Calculated properties

compound, space group, system, method, remark, result, experiment
chalcopyrite CuAlS2, I-42d, -, DFT-HSE06, -, theoretical lowest direct band-gap energy E_dir 3.001 eV, band gap = 3.5 eV (chalcopyrite)
alpha-lithium aluminate, -, "(11-20) surface plane, t_film = 8.4 Å", PBE+D3(BJ), -, ionization potential (IP) 5.85 eV, -
CrNbO4 (chromium niobate), "I-4m2, #119", "(100) surface plane, t_film = 3.9 Å", AM05, -, CBM depth below vacuum 4.55 eV, -
beta-SrSi2, I41/amd, "La substituting for Sr, 1 in 10", DFT-PBEsol, -, density of states within about 0.4 eV of the Fermi energy 0.283 states/eV per atom, -
WSSe, C2/m, "sheet, 1 layer", PBE+D3(BJ), -, average distance from each atom to its closest neighbor 2.451 Å; out-of-plane distance between the outermost atoms 3.410 Å; cell parameter a 3.223 Å; b-axis lattice constant 5.573 Å, -
low cristobalite (silica), -, -, SCAN, -, theoretical lowest direct band-gap energy E_dir 6.090 eV, "SiO2 (P42/mnm): optical gap = 8.75 eV (single crystal, 290 K, optical absorption threshold)"
C (carbon), "Fd-3m, #227", "neutral hydrogen interstitial, 54-atom supercell, elemental reference states", DFT-r2SCAN, doubtful: it includes the strain energy of another functional's geometry, E_f 5.37 eV, -
Hf2ZrC3, "P-3m1, #164", "(10-10) surface plane, t_film = 11.4 Å", PW91, -, WF 3.86 eV, -